Computed values

## tetragonal Li4Pd3 (space group I4/mmm, #139)
r²SCAN results
volume: 13.4 Å³/atom

## Ta7Nb8SnC16 (space group P-1), no spin
r²SCAN results
volume: 11.3 Å³/atom

## triclinic Ba3Te4O11 (space group P-1, #2)
HSE06 results
volume: 19.1 Å³/atom
lab value: volume 18.23 Å³/atom (diffraction)

## hexagonal NbRu3 (space group P63/mmc, #194)
r²SCAN results
volume: 14.5 Å³/atom

## monoclinic Y5Ni2 (space group C2/c, #15)
PBEsol results
volume: 24.4 Å³/atom

## MgCr2O4 (space group Cmcm)
r²SCAN+U results
volume: 9.4 Å³/atom
lab value: MgCr2O4 (Fd-3m): volume 10.33 Å³/atom (diffraction)

## monoclinic Ag8In3 (space group C2/m, #12)
r²SCAN results
volume: 18.5 Å³/atom

## hexagonal Ir2Sn2Si (space group P63/mmc, #194)
r²SCAN results
volume: 19.1 Å³/atom